| compound | space group | case | functional | remark | result | observed |
|---|---|---|---|---|---|---|
| InGaP2 | R3m | S substituting for P (site 6 of 8), 4.17% S | MGGAC | - | theoretical width of the largest electronic gap close to EF 1.552 eV; theoretical energy gap between occupied and unoccupied states 0.000 eV | undoped Ga0.5In0.5P (alloy, F-43m): band gap = 1.85 eV (direct) |
| Ga7P6As | Cm | - | GW (G0W0 from HSE06) | - | theoretical width of the largest electronic gap close to EF 2.004 eV; theoretical energy gap between occupied and unoccupied states 2.004 eV | - |
| Ba3Mn3Zn3Se8S | C2/m | two dopants in close proximity | HSE06 hybrid DFT | not the ground state | theoretical width of the largest electronic gap close to EF 2.120 eV; theoretical energy gap between occupied and unoccupied states 2.120 eV; total spin moment per cell 30 Bohr magnetons; highest spin moment of any atom 4.673 Bohr magnetons; defect pairing energy (negative when pairing is favourable) -0.016 eV | - |
| beta-Lu2Si2O7 | - | Ir_Lu, on 1 of 6 sublattice sites | DSH | - | theoretical width of the largest electronic gap close to EF 6.708 eV; theoretical energy gap between occupied and unoccupied states 6.708 eV | undoped Lu2Si2O7 (C2/m): optical gap = 7.15 eV (10 K, exciton peak in synchrotron VUV luminescence excitation) |
| InGa5Sb6 | P3m1 | neutral In-on-Ga antisite (site 1 of 5), 48-atom cell | r2SCANh | - | theoretical width of the largest electronic gap close to EF 0.571 eV; theoretical energy gap between occupied and unoccupied states 0.571 eV | - |
| alpha-Zn3V2O8 | - | P_Zn (site 1 of 2), on 1 of 6 sublattice sites | optB88-vdW+U+SOC | - | theoretical width of the largest electronic gap close to EF 0.782 eV; theoretical energy gap between occupied and unoccupied states 0.000 eV | undoped Zn3V2O8 (Cmce): band gap = 2.96 eV (powder, UV-vis absorption edge with integrating sphere) |
| ZrTi2SnS8 | P2/m | neutral Sn-on-Ti antisite (site 2 of 2), 24-atom cell | N12-SX | - | theoretical width of the largest electronic gap close to EF 0.510 eV; theoretical energy gap between occupied and unoccupied states 0.510 eV | - |
| rhombohedral perovskite KNbO3 | - | Mn_Nb, on 1 of 7 sublattice sites | r2SCAN-L | - | theoretical width of the largest electronic gap close to EF 1.469 eV; theoretical energy gap between occupied and unoccupied states 0.000 eV | - |